DFT results

wurtzite AlAs (space group P63mc) by HSE => calculated lowest direct band-gap energy E_dir 2.518 eV [observed: AlAs (zinc blende, F-43m): smallest direct gap 3.03 eV (300 K)]
ordered Zr₀.₅Ti₀.₅O₂ (space group C2/m, #12), -1% (001) biaxial strain by GGA-PBEsol => calculated lowest direct band-gap energy E_dir 2.867 eV [observed: unstrained Zr0.5Ti0.5O2 (alloy, Pbcn): band gap 3.65 eV (diffuse reflectance at room temperature)]
ordered Sn₀.₁₂₅Ge₀.₁₂₅Si₀.₇₅ (space group Pm, #6), uniaxial strain ∥ [010]: +1.5% by GW (G₀W₀@PBE) (remark: doubtful: the step to a band edge, which was taken from another method's bands, may not hold here) => calculated lowest direct band-gap energy E_dir 0.751 eV
PbTiO₃ (space group R3m, #160), same cell size and shape as BaTiO₃ by PBE0 (remark: doubtful: the step to a band edge, which was taken from another method's bands, may not hold here) => calculated lowest direct band-gap energy E_dir 4.439 eV
ordered Mg₀.₅Cd₀.₅Te (space group P3m1, #156) by HSE06@PBE => calculated lowest direct band-gap energy E_dir 1.945 eV
Tl₃VSe₄ (space group I4̄3m, #217) by r²SCANh => calculated lowest direct band-gap energy E_dir 2.253 eV
Ba2TiSnO6 (space group Pmm2) by HSE => calculated lowest direct band-gap energy E_dir 3.788 eV
CdZn₂SSe₂ (space group Cm, #8), uniaxial strain ∥ [100]: +0.5% by GGA-PBEsol => calculated lowest direct band-gap energy E_dir 1.109 eV
MgCdZnO₃ (space group P3m1, #156) by HSE06@PBE => calculated lowest direct band-gap energy E_dir 1.638 eV
ordered Hf₀.₅Zr₀.₅O₂ (space group Cmmm, #65), external pressure of 8 GPa by GGA-PBEsol => calculated lowest direct band-gap energy E_dir 3.739 eV
TiSiO₄ (space group Cmmm, #65), +1% (001) biaxial strain by HSE => calculated lowest direct band-gap energy E_dir 2.666 eV
BaSrZr₂O₆ (space group P4/mmm, #123) by GGA-PBEsol => calculated lowest direct band-gap energy E_dir 3.466 eV
SiSbAsO₇ (space group P6₃, #173), +2.4% (112̄0) biaxial strain by HSE06@PBE => calculated lowest direct band-gap energy E_dir 3.587 eV
ZnSnCl₆ (space group R3̄, #148) by PBEsol+D3 => calculated lowest direct band-gap energy E_dir 1.551 eV
SiO₂ (space group I4₁/amd, #141) by TPSS => calculated lowest direct band-gap energy E_dir 7.041 eV [observed: SiO2 (P42/mnm): optical gap 8.75 eV (single crystal, 290 K, optical absorption threshold)]
MgTe (space group P6₃mc, #186), external pressure of 4.5 GPa by HSE06@PBE => calculated lowest direct band-gap energy E_dir 3.631 eV [observed: MgTe (F-43m) at ambient pressure: band gap 3.5 eV (quoted in the Experimental column of Table 1)]